Calculations on Hg3Cd2Se5 (R3m) (on the lattice of Hg3Zn2Se5) with PBEsol (remark: without LO-TO splitting) yield a highest Γ-point phonon frequency of 214 cm^-1.

With PET-OMAD-S (machine-learned potential), we obtain for tetragonal TiCuAl₂ (P4/mmm) (remark: without LO-TO splitting) a highest Γ-point phonon frequency of 364 cm^-1.

With HISS, we obtain for orthorhombic YRhIn₂ (Cmcm) (remark: without LO-TO splitting) a highest Γ-point phonon frequency of 182 cm^-1.

Calculations on Hf2MoIn (P4/mmm) (at 2 GPa) with WC (remark: without LO-TO splitting) yield a highest Γ-point phonon frequency of 198 cm^-1.

Calculations on cubic K₃TaTe₄ (I-43m) with PBEsol (remark: without LO-TO splitting) yield a highest Γ-point phonon frequency of 207 cm^-1.

With r2SCAN, we obtain for tetragonal Ge₄SSe₂Te (P4mm) (remark: without LO-TO splitting) a highest Γ-point phonon frequency of 274 cm^-1.

Calculations on InGaBi2S2 (Cm) (+3.38% shear strain between [001] and [010]) with SevenNet-0+D3(BJ) (machine-learned potential) (remark: without LO-TO splitting) yield a highest Γ-point phonon frequency of 278 cm^-1.

With MACE-MPA-0 (machine-learned potential), we obtain for NbZn6Sn (P4/mmm) (remark: without LO-TO splitting) a highest Γ-point phonon frequency of 197 cm^-1.

With MACE-MPA-0 (machine-learned potential), we obtain for trigonal AgLiCdO₂ (P3m1) (remark: without LO-TO splitting) a highest Γ-point phonon frequency of 471 cm^-1.

Calculations on Sr2GaSi3 (Pmm2) with PBEsol (remark: without LO-TO splitting) yield a highest Γ-point phonon frequency of 425 cm^-1.

With SOGGA, we obtain for InGaSb2 (P-4m2) (+3.6% shear strain between [110] and [001]) (remark: without LO-TO splitting) a highest Γ-point phonon frequency of 210 cm^-1.

With HISS, we obtain for rhombohedral double perovskite Ba₂BiSbO₆ (remark: without LO-TO splitting) a highest Γ-point phonon frequency of 744 cm^-1.

Calculations on trigonal Ni₉InSb₂ (P-3m1) with r2SCAN (remark: without LO-TO splitting) yield a highest Γ-point phonon frequency of 265 cm^-1.

Calculations on hexagonal Cr₂AlB (P6₃/mmc) (ε = +1.6% along [11-20], all other strain components zero) with r2SCAN (remark: without LO-TO splitting) yield a highest Γ-point phonon frequency of 715 cm^-1.

Calculations on rhombohedral Hg₄ZnSe₅ (R3m) with PBEsol (remark: without LO-TO splitting) yield a highest Γ-point phonon frequency of 214 cm^-1.

Calculations on rhombohedral Ge₅S₃Se₂ (R-3m) with PBEsol (remark: without LO-TO splitting) yield a highest Γ-point phonon frequency of 247 cm^-1.

Calculations on HfGe2 (Cmcm) (+2% uniaxial strain along [001]) with MACE-MPA-0 (machine-learned potential) (remark: without LO-TO splitting) yield a highest Γ-point phonon frequency of 207 cm^-1.

Calculations on gamma-MoC (P-6m2) (+2% biaxial strain in the (0001) plane, other dimensions held) with PBEsol (remark: without LO-TO splitting) yield a highest Γ-point phonon frequency of 577 cm^-1.

With MACE-MPA-0 (machine-learned potential), we obtain for rhombohedral CdMn₂SnO₆ (R3) (remark: without LO-TO splitting) a highest Γ-point phonon frequency of 553 cm^-1.

Calculations on orthorhombic Mg₃SSe₂ (Immm) ((001) plane strained biaxially by -2%) with r2SCAN (remark: without LO-TO splitting) yield a highest Γ-point phonon frequency of 275 cm^-1.

With HSE06, we obtain for tetragonal KLi₂VO₄ (I-42m) (remark: without LO-TO splitting) a highest Γ-point phonon frequency of 862 cm^-1.

With PBEsol, we obtain for tetragonal NbMo₇ (I4/mmm) (remark: without LO-TO splitting) a highest Γ-point phonon frequency of 255 cm^-1.

Experimentally, unstrained NbAs (non-centrosymmetric body-centred tetragonal (NbAs type), I41md) has a highest zone-centre phonon of 268.2 cm⁻¹ (single crystal, 300 K, polarized micro-Raman). With PET-MAD-S 1.6 (machine-learned potential), we obtain for NbAs (P4/nmm) (on the lattice of HfAs) (remark: without LO-TO splitting) a highest Γ-point phonon frequency of 230 cm^-1.

Calculations on LaYMo2N6 (Amm2) (-0.75% biaxial strain in the (010) plane) with r2SCAN (remark: without LO-TO splitting) yield a highest Γ-point phonon frequency of 949 cm^-1.